Calculations on Pb4Se2STe (Cmmm, No. 65) with HSE06 yield a computed energy gap of 0.71 eV.
With WC, we obtain for ZrTiAl2 (P4/mmm, No. 123) a computed energy gap of 0.00 eV.
With SCAN, we obtain for LiYAl4 (P-3m1, No. 164) a computed energy gap of 0.00 eV.
With r²SCAN, we obtain for W2RhAl (I4/mmm, No. 139) a computed energy gap of 0.00 eV.
With HISS, we obtain for cubic spinel Zn2GeO4 (Fd-3m) a computed energy gap of 4.59 eV. In experiments on Zn2GeO4 (R-3), the band gap is 4.68 eV.
With GW (G₀W₀@PBEsol), we obtain for B2 VRu (Pm-3m, No. 221) (+3% uniaxial strain along [111]) a computed energy gap of 0.00 eV. As measured, unstrained VRu (CsCl type, Pm-3m) has a band gap of 0 eV (a metal, no gap).
Calculations on InAl7As5Bi3 (R3m, No. 160) with PBE0+SOC yield a computed energy gap of 0.46 eV.
Calculations on Fr2CuCl5 (P4/mmm, No. 123) with HSE06 yield a computed energy gap of 0.00 eV.
Calculations on zincblende AlP with HSE06 yield a computed energy gap of 2.31 eV. Measurements on AlP (F-43m) find a band gap of 2.43 eV (zinc blende, 298 K).
With OFR2, we obtain for Ta2TiMoSi4 (Pmm2, No. 25) a computed energy gap of 0.00 eV.
Calculations on Au2AgAl (Cmmm, No. 65) with PBEsol yield a computed energy gap of 0.00 eV.
Calculations on In5GaAs6 (P31m, No. 157) with optB88-vdW yield a computed energy gap of 0.00 eV.
With WC, we obtain for BaLaZn3In (P3m1, No. 156) a computed energy gap of 0.00 eV.
Calculations on NaLiH4O2BrI (Pm) with HSE06 yield a computed energy gap of 4.93 eV.
Calculations on ScSbSe3 (P21/m) with r2SCAN0 yield a computed energy gap of 1.73 eV.
Calculations on BaWF6 (Fm-3m, No. 225) (+2% uniaxial strain along [001]) with vdW-DF3-opt1 yield a computed energy gap of 0.00 eV.
With r2SCAN50, we obtain for AlSiCN (P3m1, No. 156) (+1.2% biaxial strain in the (0001) plane) a computed energy gap of 7.19 eV.
Calculations on LaZnGe (Imma, No. 74) with optB88-vdW yield a computed energy gap of 0.00 eV.
Calculations on Cd7S6Se (R3m, No. 160) with BEEF-vdW yield a computed energy gap of 0.70 eV.
Calculations on A-type Y2O3 (+2.25% uniaxial strain along [1-100]) with WC yield a computed energy gap of 4.08 eV. When unstrained Y2O3 (cubic, Ia-3) is measured, the band gap is 5.6 eV.
Calculations on ZnAsTe (Pmn21, No. 31) with SG4 yield a computed energy gap of 0.00 eV.
Calculations on hexagonal La2O3 (P-3m1, No. 164) with HSE06 yield a computed energy gap of 5.28 eV. Measurements on it find a band gap of 6.0 eV (approximate).
Calculations on Ta2Mo3 (I4/mmm, No. 139) with N12 yield a computed energy gap of 0.00 eV.
With HSE06, we obtain for In2Al5Sb7 (R3m) a computed energy gap of 1.42 eV.
With HSE06, we obtain for defect chalcopyrite MgGa2Se4 (on the lattice of MgAl2Se4) a computed energy gap of 2.92 eV. When unstrained MgGa2Se4 (defect chalcopyrite-like, tetragonal, I-4) is measured, the band gap is 2.96 eV (powder, 300 K, UV-Vis-NIR diffuse reflectance).
With r²SCAN, we obtain for CaAuGe (P63/mmc, No. 194) (on the lattice of CaPtGe) a computed energy gap of 0.00 eV.
Calculations on Ag2HgHfSTe3 (Cm) with LDA yield a computed energy gap of 0.16 eV.
Calculations on SnGeMnTe4 (Cm, No. 8) with HSE06 yield a computed energy gap of 0.00 eV.
With HSE06, we obtain for LiGaO2 (I-42d, No. 122) a computed energy gap of 5.08 eV. In experiments on LiGaO2 (orthorhombic, Pna21), the band gap is 5.6 eV.
With HSE06, we obtain for Hf2W (I4/mmm) a computed energy gap of 0.00 eV.
With WC, we obtain for LaCuTe (P4/nmm, No. 129) a computed energy gap of 0.00 eV.
Calculations on CaBiO2I (I4mm) with r²SCAN yield a computed energy gap of 2.42 eV.